Q: What does HSE06+D3(BJ) give for zinc metavanadate in C2, no. 5 (at 10 GPa)?
A: The theoretical bandgap energy is 3.5 eV.
Experimentally, ZnV2O6 (C2) has an optical gap of 2.09 eV (from a Tauc plot for an indirect gap, at an unstated temperature, by diffuse reflectance, on a powder).

Q: What does BLYP give for B₂AsSb in R3m, no. 160 (remark: doubtful: it includes the strain energy of another functional's geometry)?
A: The formation energy is 0.3 eV atom⁻¹.

Task: estimate the MACE-MPA-0 (machine-learned potential) result for TiNbCSn in P3m1, no. 156 (at 0.5 GPa).
Answer: atomic volume 18 Å³ per atom

Q: What does MS2 give for a nanosheet of ReSSe?
A: The density of states within about 0.2 eV of the Fermi energy is 0.619 states/eV per atom.

Q: What does SCAN give for MoAs in P63/mmc?
A: The density of states within about 0.4 eV of the Fermi energy is 0.458 states/eV per atom.

Task: estimate the rev-vdW-DF2 result for CuCrNI in R3m, no. 160 (remark: not the ground state).
Answer: net magnetization 0.8 μB/atom

Task: estimate the rev-vdW-DF2 result for hexagonal GST147 in P3̄m1, no. 164 (+1% biaxial strain in the (0001) plane).
Answer: atomic volume 32 Å³ per atom

Q: What does DFT (PBEsol) give for Yb in Fm-3m?
A: The density of states within about 0.2 eV of the Fermi energy is 2.629 states/eV per atom and the Fermi-surface average of vF is 1.177 10⁵ m/s.

Task: estimate the DFT (PBE) result for lithium metathiogermanate in Cc, no. 9 (+3.38% shear strain between [001] and [010]) (remark: doubtful).
Answer: orientationally averaged effective hole mass (harmonic average) 0.823 m0

Task: estimate the DFT (PBEsol) result for HgMgSe2 in P3m1.
Answer: atomic volume 28 Å³ per atom

Q: What does PET-OMAD-S (machine-learned potential) give for W2Mo3 in R-3m (at 2.5 GPa)?
A: The atomic volume is 16 Å³ per atom.

Task: estimate the DFT (PBEsol) result for CdInAlO₄ in R3m, no. 160.
Answer: lowest q = 0 optical phonon frequency ν_opt (minus sign if imaginary) 68.43 cm⁻¹

Task: estimate the HSE06@PBE result for InPS4 in I-4 (at 4 GPa).
Answer: theoretical bandgap energy 3.2 eV
Experimentally, InPS4 (I-4) at ambient pressure has a band gap of 3.44 eV.

Task: estimate the hybrid DFT (HSE06) result for In2GaAl2P5 in R3m (+3.6% uniaxial strain along [1-100], other dimensions held).
Answer: theoretical bandgap energy 1.7 eV

Task: estimate the rVV10 result for Pb₂TeSe in Pmc2₁, no. 26.
Answer: density ρ 7.681 g/cc, ⟨dNN⟩ 3.078 Å, lattice constant a 4.539 Å, b-axis length 4.548 Å, lattice parameter c 13.01 Å and mean Pb-site bond distance (CN = 3) 3.147 Å

Q: What does HSE06@PBE give for GeSi₂N₄ in Cc, no. 9 (+1% uniaxial strain along [010])?
A: The theoretical bandgap energy is 4.6 eV.

Task: estimate the DFT (PBE) result for CuPt-ordered InGaP₂ (+1.5% biaxial strain in the (0001) plane) (remark: without LO-TO splitting).
Answer: maximum zone-center phonon frequency (no LO-TO splitting) 333 cm⁻¹
In experiments on unstrained InGaP2 (alloy, F-43m), the highest zone-centre phonon is 372 cm⁻¹ (infrared transmission).

Q: What does MACE-MPA-0 (machine-learned potential) give for LiH in P63/mmc?
A: The atomic volume is 10 Å³ per atom.
In the lab, LiH (Fm-3m) shows a volume of 8.45 Å³/atom (diffraction).

Task: estimate the AM05 result for ThGeTe in I4/mmm, no. 139.
Answer: formation energy -1.0 eV atom⁻¹

Task: estimate the DFT (PBE) result for CoPd in P3̄m1, no. 164.
Answer: density of states within about 0.2 eV of the Fermi energy 0.866 states/eV per atom, Fermi-surface average of vF 3.700 10⁵ m/s, spin polarisation near the Fermi level -59.04 %, largest local spin magnetic moment μ_spin 1.859 μ_B, intraband plasma frequency ωp (isotropic average) 5.988 eV and ab-plane unscreened plasma frequency 6.423 eV
When CoPd (phase not stated) is measured, the ordered moment is 2 μB (for Co, neutron diffraction).

Task: estimate the DFT (PBE) result for GaAlN₂ in R3̄m, no. 166 (at 12 GPa).
Answer: atomic volume 9 Å³ per atom

Task: estimate the DFT (LDA) result for Cd₂ZnTe₃ in I4̄m2, no. 119.
Answer: theoretical bandgap energy 0.8 eV

Task: estimate the PBE+D3(BJ) result for alpha-MgCl2 in R-3m (at 4 GPa) (remark: without LO-TO splitting).
Answer: maximum zone-center phonon frequency (no LO-TO splitting) 368 cm⁻¹

Q: What does PET-OMAD-S (machine-learned potential) give for YScAlN₃ in Imm2, no. 44 (-1.2% uniaxial strain along [001])?
A: The atomic volume is 11 Å³ per atom.